{"compound": "Cd3S2Te", "space_group": "Cm, #8", "system": "S-site Se (site 4 of 4), 1 in 12", "method": "HISS+SOC", "calculated widest gap near the Fermi level [eV]": 1.765, "calculated gap between filled and empty levels [eV]": 1.765}
{"compound": "TaLaCa2O6", "space_group": "R-3, #148", "system": "neutral antisite La on the Ca sublattice, 30-atom cell", "method": "PBEsol", "remark": "doubtful: the moment doesn't fit the electron count, so bands are partly filled on this k-mesh", "net spin moment of the cell [μB]": 0.668, "largest spin moment on one atom [μB]": 0.146}
{"compound": "PtTa", "space_group": "Pmma, #51", "system": "Pt-site Fe, 1 in 16", "method": "HSE06", "density of states within about 0.4 eV of the Fermi level [states/eV per atom]": 0.580}
{"compound": "BiPd12Y2Sb", "space_group": "I4/mmm, #139", "method": "PBEsol", "volume [Å³ per atom]": 16.5}
{"compound": "Mn2TaTi3(1 0 1)", "space_group": "P4/mmm, #123", "system": "11.3 Å film", "method": "r2SCAN+rVV10", "remark": "doubtful: it includes the strain energy of another functional's geometry", "surface energy [J/m²]": 2.18}
{"compound": "Sc3P2", "space_group": "Pnma, #62", "method": "PBEsol", "energy of formation [eV per atom]": -1.36}
{"compound": "AlAu8Pd2", "space_group": "P-1, #2", "system": "neutral Au monovacancy (site 4 of 4), 33-atom cell", "method": "HSE06", "density of states within about 0.4 eV of the Fermi level [states/eV per atom]": 0.283}
{"compound": "hcp aluminum", "system": "Au on a lattice site, 1 in 36", "method": "WC", "remark": "doubtful", "density of states within about 0.4 eV of the Fermi level [states/eV per atom]": 0.376}
{"compound": "TlBaAs", "space_group": "P3m1, #156", "method": "LDA", "hole mass (harmonic mean over directions) [m_e]": 0.266}
{"compound": "Ag2Au2La", "space_group": "I4/mmm, #139", "method": "HSE06", "remark": "doubtful: it includes the strain energy of another functional's geometry", "energy of formation [eV per atom]": -0.45}
{"compound": "Sn2Tl2S3", "space_group": "C2/c, #15", "system": "neutral S monovacancy (2-fold site), 28-atom cell, from the pure elements", "method": "MACE-MPA-0 (machine-learned potential)", "defect formation energy [eV]": 1.86}
{"compound": "BaCaTa2O6", "space_group": "P4/mmm", "system": "neutral F interstitial, 30-atom cell", "method": "r²SCAN", "density of states within about 0.4 eV of the Fermi level [states/eV per atom]": 0.226}
{"compound": "SnRh2Ti(1 0 0)", "space_group": "I4/mmm, #139", "system": "8.2 Å film", "method": "PBEsol", "surface energy [J/m²]": 2.08}
{"compound": "Ta3NbN4", "space_group": "Imm2", "system": "(100) surface, 5.9 Å film", "method": "PBEsol", "surface energy [J/m²]": 3.33}
{"compound": "CrSnO2", "space_group": "P63/mmc", "system": "neutral Sn vacancy, 32-atom cell", "method": "PBEsol+DMFT", "largest lasting moment of a d shell in the paramagnet [μB]": 2.942, "largest instantaneous moment of a d shell [μB]": 3.083}
{"compound": "Hf2Cr3Mn", "space_group": "R-3m", "system": "neutral Cr vacancy, 24-atom cell", "method": "PBEsol", "density of states within about 0.4 eV of the Fermi level [states/eV per atom]": 0.966}
{"compound": "Sr2Au6Zn3", "space_group": "R-3c", "system": "neutral O interstitial, 44-atom cell, from the pure elements", "method": "SevenNet-l3i5 (machine-learned potential)", "defect formation energy [eV]": -1.23}
{"compound": "Co2Nb", "space_group": "Fd-3m, #227", "system": "Nb-site Fe, 1 in 8", "method": "PBEsol", "lattice constant a [Å]": 6.615, "mean distance from the doped site to its 16 nearest neighbours [Å]": 2.729, "change in volume per atom [%]": -1.353}
{"compound": "TaNb3N4O4", "space_group": "C2", "method": "PBEsol", "volume [Å³ per atom]": 13.0}
{"compound": "Cu2NiBa", "space_group": "R3m, #160", "system": "neutral Ni monovacancy, 32-atom cell", "method": "r2SCAN+rVV10", "density of states within about 0.4 eV of the Fermi level [states/eV per atom]": 0.554}
{"compound": "BaSrIr2O6", "space_group": "P3m1", "method": "rVV10", "density of states within about 0.4 eV of the Fermi level [states/eV per atom]": 0.481}
{"compound": "open-framework Si (Si24)", "space_group": "Cmcm", "method": "r²SCAN", "bulk modulus [GPa]": 84, "lab value": "bulk modulus = 91 GPa (powder, synchrotron X-ray diffraction in a diamond anvil cell)"}
{"compound": "Sn3Se2S4", "space_group": "P-1, #2", "system": "2D form, 2 layers", "method": "rev-vdW-DF2", "remark": "doubtful", "hole mass (harmonic mean over directions) [m_e]": 0.464}
{"compound": "Sn3Ca4GeN8", "space_group": "R-3m, #166", "system": "neutral He at an interstitial site, 32-atom cell, from the pure elements", "method": "HSE06", "remark": "doubtful: it includes the strain energy of another functional's geometry", "defect formation energy [eV]": 2.19}
{"compound": "GaIn4N5(1 0 0)", "space_group": "Imm2, #44", "system": "6.9 Å film", "method": "rev-vdW-DF2", "remark": "doubtful: it includes the strain energy of another functional's geometry", "surface energy [J/m²]": 1.55}
{"compound": "ZnRhRuTi", "space_group": "P4mm, #99", "method": "PBEsol", "volume [Å³ per atom]": 13.7}
{"compound": "TaNbVN3", "space_group": "P3m1", "method": "r²SCAN", "reflectance at 589 nm [%]": 45.96, "refractive index at 589 nm": 4.419, "refractive index at 193 nm": 2.484}
{"compound": "Ni6Sc2Si(0001)", "space_group": "P-3m1, #164", "system": "21.2 Å film", "method": "LDA", "remark": "doubtful: it includes the strain energy of another functional's geometry", "surface energy [J/m²]": 2.05}
{"compound": "AuMgSr(0 0 1)", "space_group": "Pnma, #62", "system": "4.5 Å film", "method": "r²SCAN", "remark": "doubtful", "work function [eV]": 2.41}
{"compound": "Ge2BiSbSe5", "space_group": "Cm, #8", "system": "neutral Sb monovacancy, 36-atom cell", "method": "r²SCAN", "mean outward shift of the defect site's first shell of neighbours [Å]": 0.075, "largest shift of a host atom [Å]": 0.328}
{"compound": "SnZnTl2Se4(1 0 0)", "space_group": "I-42m, #121", "system": "8.0 Å film", "method": "r²SCAN", "surface energy [J/m²]": 0.20}
{"compound": "LiAuP2", "space_group": "C2/m", "method": "r²SCAN", "volume [Å³ per atom]": 19.2}